Computed values

formula & symmetry & system & theory & remark & result & observed \\
\hline
Sc2S3 & Fddd & Ga substituting for Sc (site 2 of 2), 1 in 16 & HSE06 hybrid DFT & - & calculated largest gap near E_F 1.813 eV; calculated ε(lowest unoccupied) − ε(highest occupied) 1.813 eV & undoped Sc2S3 (Fddd): band gap 2.8 eV \\
boron nitride & F-43m, cubic & nickel-on-boron substitution, site fraction 1/27 & HSE06 hybrid DFT & doubtful & calculated largest gap near E_F 2.268 eV & undoped BN (cubic, F-43m): band gap 6.0 eV \\
V4O3F5 & Imm2, orthorhombic & zirconium-on-vanadium substitution (next to 3 F and 3 O), site fraction 1/12 & HSE06 hybrid DFT & doubtful: the cells may be in different spin or electronic states, so their differences needn't come from the stated change & calculated largest gap near E_F 1.312 eV; calculated ε(lowest unoccupied) − ε(highest occupied) 1.312 eV; largest local spin magnetic moment μ_spin 2.369 μ_B & - \\
RbKAlF5 & Pmmm, orthorhombic & oxygen-on-fluorine substitution (2-fold site), site fraction 1/20 & HSE06 hybrid DFT & - & calculated largest gap near E_F 3.863 eV; calculated ε(lowest unoccupied) − ε(highest occupied) 3.464 eV; total magnetization of the cell 1 μ_B; largest local spin magnetic moment μ_spin 0.810 μ_B & - \\
WMo3S6Se2 & Imm2, orthorhombic & neutral antisite sulfur on the selenium sublattice, 24-atom supercell & GW (G0W0@r2SCAN) & - & calculated largest gap near E_F 1.210 eV; calculated ε(lowest unoccupied) − ε(highest occupied) 1.210 eV & - \\
KSO4 & P-1, triclinic & - & GW (G0W0@r2SCAN) & - & calculated largest gap near E_F 8.404 eV; calculated ε(lowest unoccupied) − ε(highest occupied) 8.404 eV & - \\
Mg5Zn3O8 & F222, orthorhombic & - & rev-vdW-DF2 & - & calculated largest gap near E_F 2.803 eV; calculated ε(lowest unoccupied) − ε(highest occupied) 2.803 eV & - \\
chalcopyrite magnesium silicon arsenide & I-42d, tetragonal & zinc-on-silicon substitution, site fraction 1/10 & HSE06 hybrid DFT & - & calculated largest gap near E_F 1.574 eV; calculated ε(lowest unoccupied) − ε(highest occupied) 0.000 eV & undoped MgSiAs2 (I-42d): band gap 1.83 eV \\
In4GaAs5 & I-4, tetragonal & neutral arsenic vacancy (next to 4 In), 40-atom supercell & MS-B86bl & - & calculated largest gap near E_F 0.634 eV; calculated ε(lowest unoccupied) − ε(highest occupied) 0.000 eV & Ga0.2In0.8As (alloy, F-43m): band gap 0.51 eV (film, 300 K, direct, epitaxial single crystal on (100) GaAs, n = 1e17 to 1e18 cm-3, electroreflectance) \\
SnSi7Ge8 & Pmm2, orthorhombic & - & MGGAC & - & calculated largest gap near E_F 0.928 eV; calculated ε(lowest unoccupied) − ε(highest occupied) 0.928 eV & - \\
SrTeO4 & I41/a & neutral O vacancy, 24-atom cell & HSEsol & - & calculated largest gap near E_F 3.676 eV; calculated ε(lowest unoccupied) − ε(highest occupied) 3.676 eV & - \\
CaP4 & P2_1/c, monoclinic & - & sX-LDA & - & calculated largest gap near E_F 0.699 eV; calculated ε(lowest unoccupied) − ε(highest occupied) 0.699 eV & - \\